PdSbTe (P213): calculated and measured properties

Lattice constant a: calculated: GGA-PBE 6.638 Å; r²SCAN 6.609 Å | experiment: 6.536 Å (diffraction); 6.533 Å
Volume: calculated: r²SCAN+rVV10 23.71 Å³/atom; r²SCAN 24.06 Å³/atom; PET-MAD-S 1.6 (machine-learned potential) 24.08 Å³/atom; PET-OMat-S (machine-learned potential) 24.36 Å³/atom; the RPA on the volume (on r²SCAN's orbitals) 23.56 Å³/atom; rev-vdW-DF2 24.04 Å³/atom; GGA-PBEsol 23.21 Å³/atom; GGA-PBE 24.4 Å³/atom | experiment: 23.27 Å³/atom (diffraction)